Simulation summary

TiNb₂Cd (space group F4̄3m)
functional: isotropic Eliashberg theory in PBEsol
superconducting temperature by isotropic Eliashberg theory: 5.2 K

CuTe₂ (space group Pnnm)
functional: DFT (PBEsol)
logarithmic mean energy of the phonons that couple: 8.0 meV
London penetration depth without defects: 53 nm
coherence length without defects: 348 nm
spread of the superconducting gap over the Fermi surface: 60 %
product of λ and the phonons' mean square energy: 66 meV²

demicheleite-(I) (BiSI) (space group Pnma)
functional: rev-vdW-DF2
energy of formation: -0.41 eV/atom
lab value: formation enthalpy -116.3 kJ/mol, or -0.4018 eV/atom (powder, 298 K, decomposition pressure measurements)

RhPb (space group P6₃/mmc)
functional: DFT (PBEsol)
logarithmic mean energy of the phonons that couple: 8.3 meV
product of λ and the phonons' mean square energy: 40 meV²

CaGeS₂ (space group P2₁/m)
functional: DFT (r2SCAN)
mean mass of the heavier carrier: 0.34 mₑ

half-Heusler NiZnSb
functional: DFT (r2SCAN)
energy of formation: -0.24 eV/atom

CsNaAc₂O₄ (space group P3m1)
functional: DFT (PBEsol)
energy of formation: -2.53 eV/atom

Li₄CaBi₂ (space group R3̄m), temperature: 600
functional: a constant relaxation time in r²SCAN with spin-orbit coupling
Seebeck coefficient without doping at 600 K: -3 μV/K